{"formula": "Sb4SeTe5", "case": "2D slab, +1% biaxial strain in its plane", "xc": "DFT-PBE", "ionization potential [eV]": 5.03}
{"formula": "SrCu2O3", "sg": "Cmmm", "case": "-3.6% biaxial strain in the (010) plane, other dimensions held", "xc": "DFT-r2SCAN", "remark": "doubtful", "energy relative to the unstrained cell [meV/atom]": 29.07}
{"formula": "GaSc2BBi4", "sg": "P3m1", "xc": "PET-OMat-S (machine-learned potential)", "lowest optical phonon at the zone centre (negative if imaginary) [cm⁻¹]": -26.34}
{"formula": "InAlPAs", "sg": "Pm", "case": "-1.5% uniaxial strain along [010]", "xc": "HSE06@PBE", "calculated smallest direct gap [eV]": 1.623}
{"formula": "Sb2SeTe2", "case": "sheet, -0.75% uniaxial strain along a shortest lattice vector", "xc": "r2SCAN+D3(BJ)", "remark": "doubtful", "ionization potential [eV]": 5.07}
{"formula": "delta-WN", "sg": "P-6m2", "xc": "DFT-r2SCAN", "volume [Å³/atom]": 10.2, "lab value": "volume = 10.23 Å³/atom (diffraction)"}
{"formula": "Cs2NaBiF6", "sg": "Fm-3m", "case": "on the lattice of Cs2CuBiF6", "xc": "DFT-PBEsol", "mean distance to the nearest neighbour [Å]": 2.431, "mean distance from the Na site to its 6 nearest neighbours [Å]": 2.247}
{"formula": "PtPdSe2S2", "case": "2D slab, -0.8% biaxial strain in its plane", "xc": "AM05", "energy relative to the unstrained cell [meV/atom]": 1.371, "mean in-plane stress, positive in tension [N/m]": -1.029}
{"formula": "half-Heusler lanthanum platinum bismuthide", "sg": "F-43m", "xc": "PET-OMat-S (machine-learned potential)", "bulk modulus [GPa]": 78}
{"formula": "ThGa", "sg": "Pm-3m", "xc": "DFT-PBEsol", "density of states within about 0.2 eV of the Fermi level [states/eV per atom]": 1.267, "mean Fermi velocity [10⁵ m/s]": 4.416, "energy relative to the Pnma structure [meV/atom]": 172.4}
{"formula": "Sr2MgReS6", "sg": "Fm-3m", "xc": "DFT-r2SCAN", "formation energy [eV/atom]": -1.20}
{"formula": "CdSiN2", "sg": "R3m", "xc": "PBE+D3", "lowest optical phonon at the zone centre (negative if imaginary) [cm⁻¹]": 111.8}
{"formula": "Mo4STe7", "sg": "Cm", "case": "+2% biaxial strain in the (001) plane", "xc": "rev-vdW-DF2", "volume [Å³/atom]": 25.3}
{"formula": "Hg6S2Se3Te", "sg": "P3m1", "xc": "DFT-r2SCAN", "formation energy [eV/atom]": -0.21}
{"formula": "hafnium(IV) selenide", "case": "2D slab, +2.4% uniaxial strain in its plane, at right angles to a shortest lattice vector", "xc": "DFT (LDA)", "electron affinity [eV]": 5.24}
{"formula": "In2GeSiO7", "sg": "Cm", "case": "-2% biaxial strain in the (010) plane", "xc": "DFT-r2SCAN", "electron effective mass [m_e]": 0.32}
{"formula": "TiCrN2", "sg": "P3m1", "xc": "DFT-PBE", "volume [Å³/atom]": 11.5}
{"formula": "WIrO4", "sg": "Cmmm", "case": "-2.4% uniaxial strain along [010]", "xc": "PW91", "density of states within about 0.2 eV of the Fermi level [states/eV per atom]": 0.313, "energy relative to the unstrained cell [meV/atom]": 8.096, "uniaxial stress, positive in tension [GPa]": -9.342}
{"formula": "YNi2P2", "sg": "I4/mmm", "xc": "DFT-PBEsol", "formation energy [eV/atom]": -1.13}
{"formula": "TiW", "sg": "P4/mmm", "xc": "DFT-r2SCAN", "remark": "doubtful", "volume [Å³/atom]": 16.3}
{"formula": "Pt5NiGe2Si2", "sg": "Cm", "case": "-3% biaxial strain in the (001) plane", "xc": "DFT (LDA)", "density of states at the Fermi level [states/eV per atom]": 0.315, "mean in-plane stress, positive in tension [GPa]": -9.021}
{"formula": "TiTa5C6", "sg": "P-3m1", "xc": "DFT-PBEsol", "volume [Å³/atom]": 10.8}
{"formula": "Na2Co3F8", "sg": "R-3m", "xc": "rev-vdW-DF2", "largest spin moment on one atom [μB]": 2.669}
{"formula": "CaMg2Bi2", "sg": "P-3m1", "case": "+1% biaxial strain in the (0001) plane", "xc": "GW (G₀W₀@PBE)", "calculated smallest direct gap [eV]": 0.942}
{"formula": "titanium(IV) oxide", "sg": "P3121", "case": "+1% uniaxial strain along [0001]", "xc": "PET-MAD-S 1.6+D3(BJ) (machine-learned potential)", "volume [Å³/atom]": 19.6, "lab value": "unstrained TiO2 (P42/mnm): volume = 10.38 Å³/atom (diffraction)"}
{"formula": "diamond-cubic Ge", "sg": "Fd-3m", "xc": "DFT-r2SCAN", "calculated band gap [eV]": 0.30}
{"formula": "TiGe3Si2N8", "sg": "Pm", "xc": "DFT (LDA)", "remark": "doubtful: it includes the strain energy of another functional's geometry", "formation energy [eV/atom]": -0.87}
{"formula": "Al3In", "sg": "Pm-3m", "xc": "DFT-PBE", "density of states within about 0.2 eV of the Fermi level [states/eV per atom]": 0.465, "mean Fermi velocity [10⁵ m/s]": 12.16}
{"formula": "InGaSe3", "sg": "R32", "case": "on the lattice of InGaS3", "xc": "DFT-r2SCAN", "calculated smallest direct gap [eV]": 0.887}
{"formula": "Bi2Mn2Ga2O9", "sg": "Pbam", "xc": "DFT-r2SCAN", "largest spin moment on one atom [μB]": 3.700}
{"formula": "MoReS4", "sg": "P-6m2", "xc": "rev-vdW-DF2", "density [g/cm³]": 6.321, "mean distance to the nearest neighbour [Å]": 2.408, "lattice constant a [Å]": 3.192, "lattice constant c [Å]": 12.22, "mean distance from the S site to its 3 nearest neighbours [Å]": 2.408}
{"formula": "GaSc3N4", "sg": "P-43m", "xc": "DFT (LDA)", "volume [Å³/atom]": 13.2}